Simulation summary

crystal, space group, system, functional, remark, highest zone-center phonon frequency [cm⁻¹], experiment
titanium(IV) oxide, P3221, -, PBEsol, without LO-TO splitting, 975, "TiO2 (rutile, P42/mnm): highest zone-centre phonon 826 cm⁻¹ (single crystal, B2g mode)"
In2GaSb2P, Cm, -, revPBE+D3(BJ), "doubtful: the pseudopotential, basis or grid may have caused an error; without LO-TO splitting", 344, -
hexagonal gallium mononitride, -, at 7.5 GPa, SevenNet-0 (machine-learned potential), without LO-TO splitting, 653, "GaN (P63mc) at ambient pressure: highest zone-centre phonon 692 cm⁻¹ (300 K, inelastic x-ray scattering)"
CdZnSe2, P63mc, +1.5% biaxial strain in the (0001) plane, PBEsol, without LO-TO splitting, 228, -
TiNi2Au, Fm-3m, -, PBEsol, without LO-TO splitting, 230, -
ZrSiO4, I41/amd, -1.5% uniaxial strain along [110], PBE, without LO-TO splitting, 974, "unstrained ZrSiO4 (zircon, tetragonal, I41/amd): highest zone-centre phonon 1008 cm⁻¹ (Raman spectroscopy)"
vanadium(IV) selenide, -, "sheet, +2% biaxial strain in its plane", PBE, without LO-TO splitting, 327, -
MgSi2O4, Imma, -, MACE-MPA-0 (machine-learned potential), without LO-TO splitting, 755, -
HfSiC2, P63mc, -, SevenNet-0 (machine-learned potential), without LO-TO splitting, 795, -
Al6P4SbAs, Cm, -, PET-OMAD-S+D3(BJ) (machine-learned potential), without LO-TO splitting, 448, -
hexagonal-diamond germanium, -, +2.4% shear strain between [11-20] and [0001], PBE, without LO-TO splitting, 283, "unstrained Ge (4-layer polytype, P63/mmc): highest zone-centre phonon 299 cm⁻¹ (powder, Raman)"
hafnium(IV) oxide, P42/nmc, at 20 GPa, PBE, without LO-TO splitting, 724, HfO2 (P21/c) at ambient pressure: highest zone-centre phonon 773 cm⁻¹ (Raman scattering)
Bi2Sc2Se3Te3, Cm, -, PET-OMat-S+D3(BJ) (machine-learned potential), without LO-TO splitting, 252, -
cubic indium mononitride, -, -, PBE+D3(BJ), without LO-TO splitting, 451, "InN (F-43m): highest zone-centre phonon 457 cm⁻¹ (film, Raman scattering)"
YSc2N3, P-3m1, -, PET-MAD-S 1.6+D3(BJ) (machine-learned potential), without LO-TO splitting, 645, -
Ga3AlSb2As2, P-4m2, -, PBEsol, without LO-TO splitting, 350, -
zincblende indium monophosphide, F-43m, +2.4% shear strain between [110] and [001], PET-OMAD-S (machine-learned potential), without LO-TO splitting, 297, "unstrained InP (zinc blende, F-43m): highest zone-centre phonon 305 cm⁻¹ (single crystal, 300 K, Raman scattering)"
antifluorite Li2Te, Fm-3m, -, PBE+D2, without LO-TO splitting, 364, -
B6N5P, Cm, -, MACE-MPA-0 (machine-learned potential), without LO-TO splitting, 956, -
Sr2HfPbO6, P4/mmm, -, MACE-MPA-0+D3(BJ) (machine-learned potential), without LO-TO splitting, 736, -
TaNbMoP3, R3, -, SevenNet-0 (machine-learned potential), without LO-TO splitting, 300, -
NiCu2, I4/mmm, +1.6% biaxial strain in the (001) plane, PBE, without LO-TO splitting, 240, -
cubic caesium lead bromide, Pm-3m, +2% uniaxial strain along [110], PBEsol, without LO-TO splitting, 94, -
ZrWC2, Pmm2, -, PBE, without LO-TO splitting, 618, -